YAlN2 in P3m1, at 6 GPa
functional: DFT (LDA)
computed band gap Eg: 1.89 eV

B2 rhodium aluminide, at 4.5 GPa
functional: rev-vdW-DF2
average volume per atom: 13.2 Å³/atom

NaCl-type barium oxide
functional: PET-OMAD-S (machine-learned potential)
average volume per atom: 20.9 Å³/atom

tetragonal lead titanate, -2.4% biaxial strain in the (001) plane
functional: hybrid DFT (HSE06)
computed Eg^dir: 3.849 eV

CsCl-type AuMg, -2.4% uniaxial strain along [001], other dimensions held
functional: DFT (PBEsol)
remark: without LO-TO splitting
ω_max(Γ): 218 1/cm

magnesium germanium nitride in I4̄2d
functional: r2SCANh
computed band gap Eg: 3.85 eV
experimental value: MgGeN2 (Pna21): band gap 4.28 eV (film, optical transmittance)

Mg3NF3 in Pm-3m, +2.4% biaxial strain in the (111) plane
functional: PET-OMAD-S (machine-learned potential)
average volume per atom: 11.1 Å³/atom
experimental value: unstrained Mg3NF3 (Pm-3m): volume 10.71 Å³/atom (diffraction)

BaSb2O6 in P-31m
functional: DFT (PBEsol)
effective mass of electrons: 0.43 m_0

CsCl-type ruthenium aluminide
functional: DFT (PBEsol)
bulk modulus B: 221 GPa
experimental value: bulk modulus 208 GPa (polycrystal, experimental column of Table 8)

AlB₂N₂P in P3m1
functional: BLYP
lowest zone-centre optic mode frequency (negative when imaginary): 171.3 1/cm

wurtzite ZnO in P63mc, at 6 GPa
functional: Tersoff (force field)
average volume per atom: 11.4 Å³/atom
experimental value: ZnO (P63mc) at ambient pressure: volume 11.80 Å³/atom (diffraction)

GaSbBP₃ in P3m1
functional: DFT (PBE)
average volume per atom: 20.3 Å³/atom

wurtzite ZnS in P63mc, -1% uniaxial strain along [0001]
functional: HSE06@PBE
computed Eg^dir: 3.554 eV
experimental value: unstrained ZnS (2H, P63mc): band gap 3.91 eV (2 K, gap at Gamma)

VTaN₂ in P6̄m2
functional: PET-OMat-S (machine-learned potential)
remark: without LO-TO splitting
ω_max(Γ): 629 1/cm

Ga₂AlP₂As in I4̄m2
functional: PET-OMAD-S (machine-learned potential)
single-crystal elastic constant C44: 55.77 GPa
ν_VRH: 0.263
empirical-model Hv: 6.379 GPa
speed of sound (longitudinal, polycrystalline): 5.736 km s⁻¹
shear sound speed (polycrystalline): 3.255 km s⁻¹
Debye temperature from elastic constants: 390.2 K

defect chalcopyrite cadmium gallium telluride
functional: HSE06@PBE
computed Eg^dir: 1.862 eV

CdCl2-type cadmium bromide
functional: DFT (LDA)
average volume per atom: 27.0 Å³/atom

WGeSi in I4mm
functional: MACE-MPA-0 (machine-learned potential)
remark: without LO-TO splitting
ω_max(Γ): 302 1/cm

zinc aluminate spinel in Fd3̄m, at 3 GPa
functional: DFT (PBEsol)
average volume per atom: 9.3 Å³/atom
experimental value: ZnAl2O4 (Fd-3m) at ambient pressure: volume 9.44 Å³/atom (diffraction)

NbAs2 in C2/m
functional: DFT (PBE)
average volume per atom: 18.4 Å³/atom
experimental value: volume 18.01 Å³/atom (295 K, diffraction)

AlPt in R3̄m
functional: MACE-MPA-0 (machine-learned potential)
lowest zone-centre optic mode frequency (negative when imaginary): 129.4 1/cm

α-magnesium hydride, +0.5% uniaxial strain along [110]
functional: DFT (PBEsol)
shear sound speed (polycrystalline): 4.748 km s⁻¹
Debye temperature from elastic constants: 725.8 K

germanium
functional: DFT (PBEsol)
remark: doubtful
αV/3 (300 K): 5.839 ppm/°C
Grüneisen constant γ at 300 K: 0.704
experimental value: linear thermal expansion coefficient 5.75 10⁻⁶/K (diamond), Grüneisen parameter 0.7 (single crystal, from expansion and compressibility)

AlGaN₂ in R3̄m, on the lattice of InAlN2
functional: DFT (PBEsol)
directionally averaged hole effective mass (harmonic mean): 0.868 m_0